First-principles data

Compound, Space group, Case, Theory, Remark, Result, experiment
ZrVAg, P4/nmm, at 2.5 GPa, SCAN, -, density of states within about 0.2 eV of the Fermi energy 0.788 states/eV per atom, -
In2ZnZrN4, Pm, -, HSE06 hybrid DFT, -, calculated lowest direct bandgap 1.709 eV; orientationally averaged effective hole mass (harmonic average) 0.502 m0, -
CdSiTeO6, P312, -, BEEF-vdW, -, V/N 12.0 A^3/atom, -
SrZnOTe, "P63mc, #186", -, DFT (PBEsol), -, static dielectric constant κ 11.8, -
YScAlN3, P3m1, "+2.4% uniaxial strain along [1-100], other dimensions held", LAK, -, calculated lowest direct bandgap 2.189 eV, -
GeSi2, "I41/amd, #141", at 1 GPa, DFT (PBEsol), without LO-TO splitting, maximum zone-center phonon frequency (no LO-TO splitting) 488 1/cm, -
Ag6P2O6SeS, "R3, #146", -, DFT (PBEsol), doubtful, mean electronic dielectric constant ε_∞ 6.964; orientationally averaged refractive index in the long-wavelength limit 2.639, -
SiSn, "P63mc, #186", "+2% biaxial strain in the (0001) plane, other dimensions held", r2SCANh, -, calculated lowest direct bandgap 0.744 eV; strain energy E_s 10.86 meV/atom; mean in-plane stress σ_∥ (positive = tensile) 3.078 GPa, -
BaInGeH, P3m1, -, HSE06 hybrid DFT, -, formation enthalpy -0.51 eV per atom, -
Ba2Ag2SeTeBr2, "P4mm, #99", -, DFT-LDA, doubtful: it includes the strain energy of another functional's geometry, formation enthalpy -1.37 eV per atom, -
LISe (LiInSe2), "R-3m, #166", -, DFT (PBEsol), -, formation enthalpy -0.81 eV per atom, -
TiIr2Al, "I4/mmm, #139", -, r2SCAN meta-GGA, -, a-axis lattice constant 4.109 Å; lattice constant c 6.745 Å; ρ 13.39 g/cc; average nearest-neighbor distance 2.658 Å, -
Pb2SeTe, "R-3m, #166", +3% biaxial strain in the (0001) plane, CHGNet 0.3.0 (machine-learned potential), without LO-TO splitting, maximum zone-center phonon frequency (no LO-TO splitting) 103 1/cm, -
ZrSi4C5, "P3m1, #156", -, DFT (PBEsol), -, calculated lowest direct bandgap 1.022 eV, -
Cd2Si, "Fm-3m, #225", -, RPA@r2SCAN, -, formation enthalpy 0.24 eV per atom, -
MoRu3Al2, P4/mmm, -, DFT (PBEsol), without LO-TO splitting, maximum zone-center phonon frequency (no LO-TO splitting) 350 1/cm, -
CsBe4P3, "P4/mmm, #123", -, r2SCAN0, -, calculated band gap 2.29 eV, -
Ca2MgPAs, "Cmc21, #36", +1.6% biaxial strain in the (010) plane, PET-OMat-S (machine-learned potential), -, strain energy E_s 3.574 meV/atom; mean in-plane stress σ_∥ (positive = tensile) 1.414 GPa, -
Li5AgSb2O8, "P-4, #81", -, MACE-MPA-0 (machine-learned potential), -, V/N 12.5 A^3/atom, -
CrFe2Ni, "P4/mmm, #123", at 2.5 GPa, DFT-LDA, doubtful, calculated band gap 0.00 eV, -
Ba4Pb2BiAsSb2, "Pm, #6", -, PET-MAD-S 1.6 (machine-learned potential), -, formation enthalpy -0.93 eV per atom, -
LN (LiNbO3), "P-1, #2", -, PBE0-1/3, -, calculated band gap 6.69 eV, "LiNbO3 (trigonal, R3c): band gap = 4.2 eV (single crystal)"
4H hexagonal elemental silver, -, +1% biaxial strain in the (0001) plane, HSE06 hybrid DFT, doubtful, strain energy E_s 1.782 meV/atom, -
B2 MgSc, Pm-3m, -, TPSS, -, V/N 23.0 A^3/atom, -
SrLaAg2Sb2, "P-3m1, #164", -, PET-MAD-S 1.6 (machine-learned potential), without LO-TO splitting, maximum zone-center phonon frequency (no LO-TO splitting) 155 1/cm, -
Au3AgNi2, "P4/mmm, #123", -, MACE-MPA-0 (machine-learned potential), -, polycrystalline shear modulus in the Voigt-Reuss-Hill approximation 38.47 GPa; Hill Young's modulus E_H 105.2 GPa; C11 179.7 GPa; C12 99.50 GPa; C13 120.9 GPa; C33 147.1 GPa, -
Y2Ag4GaSi3, "Amm2, #38", -, r2SCAN meta-GGA, -, ρ 6.804 g/cc; average nearest-neighbor distance 2.584 Å; a-axis lattice constant 5.859 Å; b 5.866 Å; lattice constant c 10.84 Å; average distance from Si to its 5 nearest neighbors 2.529 Å, -
chromium silicon telluride (CrSiTe3), "R-3, #148", -, PBEsol+SOC, -, maximum atom-resolved spin moment 3.069 μB; largest absolute orbital contribution to an atom's magnetic moment 0.007 μB, "ordered moment = 2.8 μB (rhombohedral van der Waals layered, single crystal, for Cr, 2 K, isothermal magnetization)"
RhCuAl4, "P3m1, #156", -, r2SCAN meta-GGA, -, V/N 14.7 A^3/atom, -
Cd2Hg3S3Se2, "Imm2, #44", -1.2% biaxial strain in the (001) plane, Stillinger-Weber (force field), -, V/N 25.8 A^3/atom, -
TaMo3CN3, "P3m1, #156", -, DFT (PBEsol), -, formation enthalpy -0.25 eV per atom, -
Ca2PdNiZn, "Imm2, #44", -, PET-OMat-S (machine-learned potential), -, V/N 20.6 A^3/atom, -